{"formula": "CaBe2Ge2-type SrPd2Sb2", "xc": "DFT (r2SCAN)", "cell volume per atom [Å³/atom]": 23.5}
{"formula": "CdZnW2O8", "sg": "P2, monoclinic", "xc": "DFT (PBEsol)", "remark": "doubtful", "mh* (harmonic average over directions) [m0]": 1.069}
{"formula": "Ga4As3P", "sg": "P-43m, cubic", "xc": "PET-OMat-S (machine-learned potential)", "cell volume per atom [Å³/atom]": 23.1}
{"formula": "Mo", "sg": "Im-3m", "case": "+2.4% uniaxial strain along [111], other dimensions held", "xc": "DFT (PBEsol)", "mean density of states in a window of roughly ±0.2 eV centred on EF [states/eV per atom]": 0.628, "mean Fermi speed [10⁵ m/s]": 7.878, "strain energy per atom [meV/atom]": 10.88, "longitudinal stress in uniaxial tension (+) or compression (−) [GPa]": 9.161}
{"formula": "CsAsF6", "sg": "R-3, rhombohedral", "measured": "c = 8.05 Å (single crystal, single-crystal X-ray diffraction)", "xc": "DFT (PBEsol)", "theoretical density [g cm⁻³]": 3.894, "avg. NN distance rNN [angstrom]": 1.932, "cell length c [angstrom]": 7.878, "average Cs-site bond length (12 nearest neighbors) [angstrom]": 3.181}
{"formula": "PtNi4CuAl6", "sg": "Pm, monoclinic", "case": "+1.5% uniaxial strain along [010], other dimensions held", "xc": "DFT (PBEsol)", "avg. NN distance rNN [angstrom]": 2.501, "minimum first-shell distance around Ni [angstrom]": 2.465, "d_max from Ni to its first coordination shell [angstrom]": 2.964}
{"formula": "PtNiCo2", "sg": "P4mm, tetragonal", "xc": "DFT (PBEsol)", "intraband plasma frequency ωp (E ∥ c) [eV]": 5.650, "ρ × λ (directional average) [10⁻¹⁶ Ω m²]": 9.096, "product of resistivity and electron mean free path in the ab plane [10⁻¹⁶ Ω m²]": 9.878, "(ρλ)_c [10⁻¹⁶ Ω m²]": 7.851}
{"formula": "GePb5", "sg": "P3m1", "xc": "DFT (LDA)", "computed VBM–CBM gap [eV]": 0.00}
{"formula": "NaLiS2", "sg": "P63/mmc, hexagonal", "xc": "optB86b-vdW", "mh* (harmonic average over directions) [m0]": 0.954}
{"formula": "CaBe2As2", "sg": "P-3m1, trigonal", "case": "-2% uniaxial strain along [0001]", "xc": "DFT (PBEsol)", "strain energy per atom [meV/atom]": 3.054, "longitudinal stress in uniaxial tension (+) or compression (−) [GPa]": -2.734}
{"formula": "FePt2Mn", "sg": "Pmmm", "case": "-3% uniaxial strain along [010], other dimensions held", "xc": "DFT (PBEsol)", "computed VBM–CBM gap [eV]": 0.00}
{"formula": "BiSb3S6", "sg": "R3m, rhombohedral", "xc": "DFT (LDA)", "E_f [eV/atom]": -0.32}
{"formula": "CuCd2GaS4", "sg": "I-42m, tetragonal", "xc": "DFT (PBE)", "compression modulus [GPa]": 62}
{"formula": "ZrNbN2", "sg": "P-6m2, hexagonal", "xc": "DFT (r2SCAN)", "mean density of states in a window of roughly ±0.2 eV centred on EF [states/eV per atom]": 0.375, "mean Fermi speed [10⁵ m/s]": 4.327}
{"formula": "T′-La2PdO4", "sg": "I4/mmm, tetragonal", "case": "at 2 GPa", "xc": "LDA+U", "remark": "doubtful", "mean density of states in a window of roughly ±0.2 eV centred on EF [states/eV per atom]": 0.375}
{"formula": "Li3Mn2Si", "sg": "Fd-3m, cubic", "xc": "DFT (PBE)", "computed band gap on the k-point mesh, which may exceed the true gap (0 if below 0.1 eV) [eV]": 0.00}
{"formula": "KGe2Br5", "sg": "I4/mcm, tetragonal", "xc": "HSE06@PBE", "computed VBM–CBM gap [eV]": 2.94}
{"formula": "PtIr2CoSi4", "sg": "Pm", "xc": "SevenNet-0 (machine-learned potential)", "compression modulus [GPa]": 171}
{"formula": "Ru2FeNiSi8", "sg": "R3m, rhombohedral", "xc": "SevenNet-l3i5 (machine-learned potential)", "G_Hill [GPa]": 20.98, "Young's modulus (Voigt–Reuss–Hill average) [GPa]": 60.12, "single-crystal elastic constant C11 [GPa]": 158.0, "single-crystal elastic constant C12 [GPa]": 130.7, "single-crystal elastic constant C13 [GPa]": 141.2, "single-crystal elastic constant C33 [GPa]": 235.4}
{"formula": "Li2SO", "sg": "P63mc, hexagonal", "xc": "DFT (r2SCAN)", "mh* (harmonic average over directions) [m0]": 1.134}
{"formula": "SiGe", "sg": "P3m1", "case": "+2% uniaxial strain along [0001]", "xc": "DFT (PBEsol)", "cell volume per atom [Å³/atom]": 21.7}
{"formula": "SiO2", "sg": "P1, triclinic", "case": "-3.6% biaxial strain in the (001) plane", "measured": "unstrained SiO2 (P42/mnm): optical gap = 8.75 eV (single crystal, 290 K, optical absorption threshold)", "xc": "DFT (PBEsol)", "computed lowest direct bandgap [eV]": 5.768}
{"formula": "CsRb5Au2Ge8", "sg": "Pmm2, orthorhombic", "case": "-1.6% biaxial strain in the (001) plane", "xc": "PBE0@PBE", "remark": "doubtful: the step to a band edge, which was taken from another method's bands, may not hold here", "computed lowest direct bandgap [eV]": 2.099}
{"formula": "TaMoSe4", "sg": "P-6m2, hexagonal", "case": "+2.4% biaxial strain in the (0001) plane, other dimensions held", "xc": "DFT (LDA)", "mean density of states in a window of roughly ±0.2 eV centred on EF [states/eV per atom]": 0.450, "strain energy per atom [meV/atom]": 16.73, "avg. in-plane stress (+ = tension) [GPa]": 5.290}
{"formula": "CaHfO3", "sg": "Pm-3m", "case": "on the lattice of CaTiO3", "xc": "DFT (PBE)", "mh* (harmonic average over directions) [m0]": 1.103}
{"formula": "CoAuTl2Al2", "sg": "R-3m, rhombohedral", "xc": "DFT (r2SCAN)", "cell volume per atom [Å³/atom]": 21.0}
{"formula": "zinc-blende PbSe", "measured": "PbSe (Fm-3m): volume = 28.45 Å³/atom (120 K, diffraction)", "xc": "DFT (r2SCAN)", "cell volume per atom [Å³/atom]": 40.1}
{"formula": "bcc Fe", "sg": "Im-3m", "case": "+2.25% uniaxial strain along [110]", "measured": "unstrained Fe (Im-3m): saturation moment per atom = 2.219 μB (0 K)", "xc": "DFT (PBEsol)", "total magnetic moment per atom [Bohr magnetons per atom]": 2.16}
{"formula": "PtCoNi6", "sg": "P4/mmm", "xc": "MACE-MPA-0 (machine-learned potential)", "compression modulus [GPa]": 222}
{"formula": "Sn2MgO3", "sg": "Cmm2, orthorhombic", "xc": "DFT (r2SCAN)", "E_f [eV/atom]": -1.76}
{"formula": "Cd2Mg3Se3Te2", "sg": "R3m, rhombohedral", "xc": "MACE-MPA-0 (machine-learned potential)", "G_Hill [GPa]": 14.03, "Young's modulus (Voigt–Reuss–Hill average) [GPa]": 37.67, "single-crystal elastic constant C11 [GPa]": 62.77, "single-crystal elastic constant C12 [GPa]": 30.67, "single-crystal elastic constant C13 [GPa]": 25.72, "single-crystal elastic constant C33 [GPa]": 68.44}
{"formula": "face-centered cubic Pd", "measured": "shear modulus = 44 GPa (ultrasonic pulse-echo overlap), Young's modulus = 117 GPa (cold worked), C11 = 227.1 GPa (single crystal, 300 K), C12 = 177.1 GPa (single crystal, 293 K, ultrasonic)", "xc": "DFT (PBE)", "mean density of states in a window of roughly ±0.2 eV centred on EF [states/eV per atom]": 2.234, "mean Fermi speed [10⁵ m/s]": 2.739, "G_Hill [GPa]": 45.42, "Young's modulus (Voigt–Reuss–Hill average) [GPa]": 125.0, "single-crystal elastic constant C11 [GPa]": 201.1, "single-crystal elastic constant C12 [GPa]": 151.0}